SmPd2Al3 (P6/mmm): theory against experiment

Lattice constant c
- calculated, r2SCAN+D3: 4.196 Å
- calculated, GGA-PBE: 4.231 Å
- calculated, HSE: 4.189 Å
- calculated, LAK: 4.282 Å
- calculated, SCAN: 4.144 Å
- calculated, GGA-PBEsol: 4.187 Å
- calculated, optB88-vdW: 4.229 Å
- calculated, PBE0: 4.19 Å
- calculated, vdW-DF-cx: 4.209 Å
- calculated, r²SCAN: 4.213 Å
- calculated, vdW-DF2: 4.325 Å
- calculated, rev-vdW-DF2: 4.219 Å
- calculated, LDA: 4.15 Å
- calculated, B3LYP: 4.227 Å
- experiment: 4.2 Å (diffraction)
- experiment: 4.199 Å (single crystal, 20 K, single-crystal neutron diffraction)

Lattice constant a
- calculated, optB86b-vdW: 5.404 Å
- calculated, revPBE+D3: 5.342 Å
- calculated, GGA-PBEsol: 5.383 Å
- calculated, AM05: 5.374 Å
- calculated, GGA-PBE: 5.446 Å
- calculated, HSE: 5.428 Å
- calculated, B3LYP: 5.487 Å
- calculated, revTPSS: 5.377 Å
- calculated, LDA: 5.334 Å
- calculated, HSEsol: 5.387 Å
- calculated, vdW-DF-cx: 5.388 Å
- calculated, revPBE: 5.478 Å
- calculated, PBE+D3: 5.373 Å
- calculated, LAK: 5.451 Å
- experiment: 5.397 Å (single crystal, 20 K, single-crystal neutron diffraction)
- experiment: 5.413 Å (diffraction)

Volume
- calculated, BEEF-vdW: 18.26 Å³/atom
- calculated, vdW-DF3-opt2: 17.75 Å³/atom
- calculated, optB88-vdW: 18.02 Å³/atom
- calculated, rev-vdW-DF2: 17.82 Å³/atom
- calculated, HSEsol: 17.43 Å³/atom
- calculated, r²SCAN: 17.79 Å³/atom
- calculated, BLYP: 18.83 Å³/atom
- calculated, PBE0: 17.81 Å³/atom
- calculated, revPBE: 18.43 Å³/atom
- calculated, r2SCAN+D4: 17.64 Å³/atom
- calculated, LDA: 17.04 Å³/atom
- calculated, GGA-PBE: 18.11 Å³/atom
- calculated, GGA-PBEsol: 17.51 Å³/atom
- calculated, HSE: 17.82 Å³/atom
- experiment: 17.76 Å³/atom (diffraction)